DFT results

When a neutral Hg monovacancy (site 4 of 4) in ordered Hg$_{0.8}$Zn$_{0.2}$Te (space group Cm) (30-site supercell, all Δμ = 0 relative to the elemental phases) is calculated with PET-OMAD-S (machine-learned potential), the energy of formation is 1.4 eV.
When the (001) surface of Li (space group Fm-3m) (19.4 Å film) is calculated with DFT-LDA, the N(E) within ~0.2 eV of E$_{F}$ is 0.422 states/eV per atom.
When ordered Ga$_{1.5}$Al$_{0.5}$O$_{3}$ (space group R3) is calculated with GW (G0W0@PBEsol), the computed VBM–CBM gap is 4.9 eV. Experimentally, Ga1.5Al0.5O3 (alloy, monoclinic beta, C2/m) has a band gap of 5.15 eV (film, XPS energy loss onset).
We ran PET-OMat-S (machine-learned potential) on a B-for-Ge substitution (site 1 of 3) in ordered Ge$_{1.5}$Si$_{1.5}$N$_{4}$ (space group Cc) (1 out of 6) and found that its substitution energy is 0.2 eV.
When Zn substituting for In in AlInO3 (space group R3c) (1 in 8) is calculated with DFT (PBEsol), the cell parameter a is 5.121 Å, the c lattice constant is 13.32 Å, the ⟨d⟩ from the doped site to its 6 NNs is 2.143 Å and the lattice volume change on a per-atom basis is -0.841 %.
When a neutral Li interstitial in GeSi2N4 (space group I-42d) (28-atom cell) is calculated with DFT (PBE), the maximum host-atom displacement Δr$_{max}$ is 0.200 Å.
We ran DFT (PBEsol) on a (001) film of silver monochloride (AgCl) (thickness ~11 Å, Cu replacing the outermost Ag atoms) and found that its conduction band minimum below the vacuum level is 4.8 eV.
We ran HSE06 hybrid DFT on neutral N on the Br site in alpha-hafnium nitride bromide (24-site supercell) (remark: doubtful) and found that its computed widest DOS gap near the Fermi level E$_{F}$ is 1.617 eV.
We ran PBE0@PBE on a sheet of HfSSe (space group P3m1) (1 layer) and found that its computed direct gap E$_{g}$,dir is 3.263 eV.
We ran DFT (PBEsol) on the (110) facet of fcc cobalt metal (11.0 Å thin film) and found that its average nearest-neighbor distance is 2.381 Å, its z$_{max}$ − z$_{min}$ of the slab's atomic positions is 9.578 Å and its shortest interatomic distance d$_{min}$ is 2.336 Å.
We ran DFT (PBE) on the (100) facet of MnP-type nickel monosilicide (10.3 Å thin film) and found that its workfunction is 4.8 eV. Measurements on NiSi (Pnma) find a work function of 4.82 eV.
We ran PET-OMAD-S (machine-learned potential) on the (11-20) facet of B2 N1 P1 (space group R3m) (8.7 Å thin film) and found that its E$_{surf}$ is 0.7 J/m2.
We ran PBE+D3(BJ) on a sheet of antimony(III) bromide (SbBr$_{3}$) (space group R-3) (3 ML) and found that its ionisation energy is 6.6 eV.
When a neutral Sb monovacancy in pyrargyrite silver orthothioantimonite (space group R3c) (28-site supercell) is calculated with DFT (PBEsol), the computed widest DOS gap near the Fermi level E$_{F}$ is 0.671 eV and the computed HOMO-LUMO energy gap ΔE$_{HL}$ is 0.000 eV. In the lab, undoped Ag3SbS3 (R3c) shows a band gap of 1.91 eV (single crystal, 300 K, optical absorption edge).
We ran r2SCAN meta-GGA on Ag2SbPS6 (space group Cm) and found that its cell volume per atom is 23 A^3/atom.
We ran DFT (PBEsol) on the (110) facet of orthorhombic tridymite (silicon(IV) oxide) (space group C222$_{1}$) (8.7 Å thin film) and found that its computed direct gap E$_{g}$,dir is 5.300 eV. Measurements on bulk SiO2 (P42/mnm) find an optical gap of 8.75 eV (single crystal, 290 K, optical absorption threshold).